First-principles data

We ran GGA-PBEsol on CuTh2 [I4/mcm] and found that its mean surface energy of the equilibrium shape is 1.367 J/m², its flatness of the equilibrium shape is 1, its elongation of the equilibrium shape is 1, its sphericity of the equilibrium shape is 0.96 and its formation energy of a 5 nm particle is 0.182 eV per atom.

We ran r²SCAN on cubic sodium selenoantimonate and found that its volume is 26.3 Å³/atom. As measured, Na3SbSe4 (I-43m) has a volume of 26.38 Å³/atom (diffraction).

When the (010) surface of Li4Ca3Si2N6 [C2/m] is calculated with r²SCAN, the ionization energy is 2.94 eV.

We ran RPBE on the (0001) facet of SbSe [P-3m1] and found that its adsorption energy of H by RPBE is 1.13 eV.

When perovskite LuGaO3 [Pnma] is calculated with r²SCAN+U, the energy of formation is -3.06 eV/atom.

When the (010) facet of AgGaSeTe [Cc] is calculated with r²SCAN (remark: on (010), nearest to Ga and Se), the barrier to splitting gaseous H2 in r2SCAN is 1.119 eV and the transition-state energy for splitting H2 in r2SCAN is 1.12 eV.

We ran r²SCAN on Rh3Y [P6_3/mmc] (remark: +2.30 eV on another face) and found that its adsorption energy of C less that of O by r2SCAN is 3.29 eV.

When the (131) facet of CaCuGe3 [Cmmm] is calculated with RPBE, the adsorption energy of whole NH3 in RPBE is -0.60 eV.

When the neutral selenium vacancy in AuBaSe3Y [Cmcm] (selenium-rich environment) is calculated with HSE, the defect formation energy is 1.80 eV.

We ran r²SCAN on Co3Fe2Ge [P-3m1] and found that its shear modulus is 108 GPa and its Young's modulus is 276 GPa.

When YMoN2 [C2/m] is calculated with r²SCAN, the bulk modulus is 240 GPa.

We ran r²SCAN on CdSr [Pm-3m] and found that its volume is 32.9 Å³/atom. Experimentally, CdSr (Pm-3m) has a volume of 32.07 Å³/atom (diffraction).

When LiIn2I3 [Pnma] is calculated with r²SCAN, the net moment is 0.00 μB/atom.

We ran r²SCAN on the (110) facet of B32 InLi and found that its work function is 4.07 eV.

We ran r²SCAN on LuWN2 [Pnma] and found that its theoretical band gap is 0.00 eV.

When Ni2MnTe3 [P63/mmc] is calculated with r²SCAN+rVV10, the theoretical band gap is 0.00 eV.

We ran r²SCAN on the (21-30) facet of C40 tantalum disilicide [P6_222] and found that its surface energy is 2.35 J/m2.

When the (100) facet of GaGe7Sc16Se32 [P-43m] is calculated with GGA-PBEsol, the surface energy is 0.40 J/m2.

We ran r²SCAN on AsO5Sb [P2_12_12_1] and found that its volume is 14.2 Å³/atom. Experimentally, it has a volume of 14.04 Å³/atom (diffraction).

When Au on Mg's site in MgCd2ZnSe4 [I-4] is calculated with the study of a defect (r²SCAN+rVV10, against HSE06's band edges, with one trapped carrier's self-interaction removed), the defect's formation energy in mid-gap, under the growth that favours it is 1.03 eV and the defect's formation energy in mid-gap on its cheapest site, under the growth that favours it is 1.03 eV.

When BSe3Tl [Cc] is calculated with evGW0 from r²SCAN, the least direct gap by evGW0 is 2.58 eV.

When stannite Cu2HgSnTe4 is calculated with r²SCAN+rVV10, the bulk modulus is 52 GPa.

We ran r²SCAN on Ba12La7LuNb8O60Ti8 [P3m1] and found that its volume is 13.4 Å³/atom.

We ran HSE on GaMo4Se8 [F-43m] and found that its theoretical least direct gap is 0.90 eV.